{"formula": "PbSrTe2", "sg": "R-3m, #166", "xc": "DFT (r2SCAN)", "volume [A^3/atom]": 36.5}
{"formula": "In2Al4P5Sb", "sg": "P3m1", "xc": "PET-OMAD-S (machine-learned potential)", "volume [A^3/atom]": 23.3}
{"formula": "PtCo3N", "sg": "Pm-3m, #221", "xc": "DFT (PBEsol)", "volume [A^3/atom]": 10.5}
{"formula": "Al7CuBa2", "sg": "P-4m2, #115", "xc": "hybrid DFT (HSE06)", "volume [A^3/atom]": 22.9}
{"formula": "PbPt2Ti2Si", "sg": "P-4m2, #115", "xc": "HSE12s", "volume [A^3/atom]": 18.4}
{"formula": "V2TiZrS8", "sg": "C2/m, #12", "xc": "r²SCAN+D3(BJ)", "volume [A^3/atom]": 19.1}
{"formula": "BaSiF6", "sg": "R-3m, #166", "measured": "volume 13.08 Å³/atom (diffraction)", "xc": "hybrid DFT (HSE06)", "volume [A^3/atom]": 13.3}
{"formula": "HOF", "sg": "P2_12_12_1, #19", "xc": "rVV10", "remark": "doubtful: two programs disagree under rVV10", "volume [A^3/atom]": 9.3}
{"formula": "Ga3Sr3Ge2SbO14", "sg": "P321, #150", "case": "+1.5% equibiaxial strain in (0001)", "xc": "DFT (r2SCAN)", "volume [A^3/atom]": 13.8}
{"formula": "In5P4Sb", "sg": "I-4m2", "xc": "DFT (PBEsol)", "volume [A^3/atom]": 27.1}
{"formula": "In2La3Ge", "sg": "P-3m1, #164", "xc": "MACE-MPA-0 (machine-learned potential)", "volume [A^3/atom]": 29.2}
{"formula": "CuHf3", "sg": "P4/mmm, #123", "xc": "optPBE-vdW", "volume [A^3/atom]": 19.7}